Computed values

Formula	Space group	System	measured	Theory	Calculated E_gap [eV]
Zn2LaPtGa	I4mm	-	-	rVV10	0.00
Ba2AlTaO6	Fm-3m	-	-	SG4	3.62
tetragonal FeNi5	P4/mmm	-	-	HSEsol	0.00
tetragonal KNa2SbO4	I-42m	lattice parameters set to RbNa2SbO4 values	-	DFT-HSE06	4.39
monoclinic KLa2NbO6	C2/m	+2% equibiaxial strain in (001)	-	rev-vdW-DF2	3.75
SrZnAg	P-6m2	on the lattice of SrAuAg	-	optB88-vdW	0.00
gamma-TaNO	-	(001)-plane biaxial strain: -2.4%, cell clamped out of plane	unstrained TaNO (C2/m): optical gap = 2.15 eV (roughly, at an unstated temperature)	DD-r2SCANH	3.69
orthorhombic La2PdSi3	Pmm2	-	-	DFT-PBEsol	0.00
tetragonal BAl3Sb4	P-4m2	-	-	HSE06@PBE	0.80
CaLaS2	R-3m	on the lattice of CaYS2	-	DFT-HSE06	0.00
monoclinic FePtNi10	C2/m	uniaxial [010] strain of -2.4%, laterally clamped	-	DFT-HSE06	0.00
ZrNbCGa	P-3m1	-	-	DFT-HSE06	0.00
trigonal Ru2CuAl3	P3m1	-	-	optB88-vdW	0.00
monoclinic MoFe5	C2/m	-	-	vdW-DF-cx	0.00
rhombohedral Sn3TeSe5	R3	-0.75% equibiaxial strain in (0001)	-	DD-r2SCANH	1.01
tetragonal Ti4AuZn	P4/mmm	lattice parameters set to Ti4NiZn values	-	DFT-PBEsol	0.00